Ga3P2As (I-4m2) was studied in DD-r2SCANH, where its calculated band-gap energy equals 2.16 eV.
Within LDA, ZnHgSe2 (zinc mercury selenide) (Cmmm) is found to have a highest zone-center phonon frequency of the computed cell of 228.7 cm^-1 and a mixing energy relative to HgSe and ZnSe in the P42/mnm structure of 15.29 meV per atom.
Ge3SeS5 (P3m1) was studied in rVV10, where its heat of formation equals -0.25 eV atom⁻¹.
Within PBEsol, Ba2Ta2O7 (barium tantalum oxide) (Cmcm) (at 20 GPa) (remark: without LO-TO splitting) is found to have a top zone-centre optical mode of 930 cm^-1.
Within PBEsol, LaRu2SiAs (I4mm) (at 6 GPa) is found to have a volume of 17.0 Å^3/atom.
Within PBEsol, 15R-SiC (+1.6% uniaxial strain along [11-20], other dimensions held) (remark: without LO-TO splitting) is found to have a top zone-centre optical mode of 913 cm^-1. When unstrained SiC (15R, R3m) is measured, the highest zone-centre phonon is 965 cm⁻¹ (Raman).
LaPdGeP (P4/nmm) was studied in MACE-MPA-0 (machine-learned potential) (remark: without LO-TO splitting), where its top zone-centre optical mode equals 357 cm^-1.
Ba4CaTe5 (R-3m) was studied in PBEsol (remark: without LO-TO splitting), where its top zone-centre optical mode equals 185 cm^-1.
Within HISS, YScCSe (P-6m2) is found to have a K_0 of 118 GPa.
intermetallic In7SnPb (P312) was studied in r2SCAN, where its heat of formation equals 0.03 eV atom⁻¹.
Within LDA, Mo2GeSi3 (P4mm) is found to have a DOS near E_F (about ±0.2 eV) of 0.097 states/eV per atom.
Within r2SCAN+SOC, YPdCd4 (F-43m) is found to have a volume of 21.1 Å^3/atom.
Within MS-PBEl, intermetallic SrAg2Au2 (I4/mmm) (remark: doubtful: it includes the strain energy of another functional's geometry) is found to have a heat of formation of -0.38 eV atom⁻¹.
Cu5NiCo2 (I4/mmm) was studied in PET-OMat-S (machine-learned potential), where its heat of formation equals 0.16 eV atom⁻¹.
Within PBEsol, Pr2Co3CuB4 (praseodymium cobalt copper boride) (C222) is found to have a ρ of 7.744 g/cm3, an average nearest-neighbor distance of 2.151 Å, an a of 4.959 Å, a lattice parameter b of 9.855 Å, a c of 4.962 Å and an average distance from Co to its 4 nearest neighbors of 1.988 Å.
intermetallic AgInGa (Ima2) (on the lattice of AgInSn) was studied in HSE06, where its calculated band-gap energy equals 0.00 eV.
Within PBEsol, Pt5IrGe2Si (Amm2) is found to have a bulk resistivity at room temperature of 37.6 uOhm cm.
Ti2Cu3 (C2/m) was studied in HSE06, where its DOS near E_F (about ±0.2 eV) equals 0.405 states/eV per atom.
ZrTiPbN2 (zirconium titanium lead nitride) (Cmcm) was studied in optB88-vdW (remark: doubtful: it includes the strain energy of another functional's geometry), where its heat of formation equals -1.06 eV atom⁻¹.
intermetallic Rh5Zn (P4/mmm) (+0.8% biaxial strain in the (001) plane) was studied in HSE06, where its calculated band-gap energy equals 0.00 eV.
intermetallic Ta2HfW3 (Cmmm) (on the lattice of Ta2NbW3) was studied in HSE06, where its DOS near E_F (about ±0.2 eV) equals 0.765 states/eV per atom.
Within LDA, In2AlP2As (P3m1) is found to have a directional harmonic mean hole mass ⟨1/m_h*⟩⁻¹ of 0.143 m_0.
Within PBEsol, intermetallic ZnYPd2 (P4/mmm) is found to have a Debye temperature from elastic constants of 244.7 K.
SrTa2Si2C (P4/mmm) was studied in MACE-MPA-0 (machine-learned potential), where its K_0 equals 127 GPa.
Sc2PN (P4/mmm) was studied in PET-OMat-S (machine-learned potential) (remark: without LO-TO splitting), where its top zone-centre optical mode equals 420 cm^-1.
Within r2SCANh, KLi2SbSe3S (Cm) is found to have a calculated band-gap energy of 2.22 eV.
Within MACE-MPA-0 (machine-learned potential), Ti3N4 (C2/m) (remark: without LO-TO splitting) is found to have a top zone-centre optical mode of 724 cm^-1.
Within HSE06, intermetallic Li2Zn3Al (R-3m) is found to have a calculated band-gap energy of 0.00 eV.
orthorhombic SrCuO2 was studied in PBEsol, where its net magnetization equals 0.04 μB per atom.
Within LDA, rock-salt TlCl (Fm-3m) (remark: without LO-TO splitting) is found to have a top zone-centre optical mode of 91 cm^-1. Measurements on TlCl (Pm-3m) find a zone-centre TO phonon of 63.7 cm⁻¹ (single crystal, 298 K).
Within HSE06, La3Sb2Te (P-3m1) is found to have a volume of 34.5 Å^3/atom.
Within mBEEF, LiCl (P63/mmc) is found to have a calculated band-gap energy of 6.86 eV. As measured, LiCl (Fm-3m) has a band gap of 9.4 eV.